DFT results

## Hg2TiSe2S2 (space group Fmm2)
HISS results
theoretical E_g: 1.9 eV

## GaAl2N3 (space group I4/mmm)
DFT (r2SCAN) results
theoretical E_g: 3.3 eV
observed: GaAl2N3 (alloy, P63mc): band gap = 4.87 eV (film, optical transmittance and reflectance)

## Y10CuAu (space group I4/mmm), lattice parameters set to La10CuAu values
DFT (r2SCAN) results
theoretical E_g: 0.0 eV

## InAl5As3Bi3 (space group P3m1)
revM11 results
theoretical E_g: 4.1 eV

## 4H-zinc monosulfide, (0001) plane strained biaxially by +1.2%
mBEEF results
theoretical E_g: 3.0 eV
observed: unstrained ZnS (4H, P63mc): band gap = 3.85 eV

## InAlGa2P3As (space group Pm)
HSE12s results
theoretical E_g: 1.9 eV

## zircon-type scandium orthovanadate
TASK results
theoretical E_g: 3.4 eV
observed: optical gap = 3.49 eV (77 K, lowest band of the luminescence excitation spectrum)

## In4NP3 (space group R3m), (0001) plane strained biaxially by +1%
hybrid DFT (HSE06) results
theoretical E_g: 0.0 eV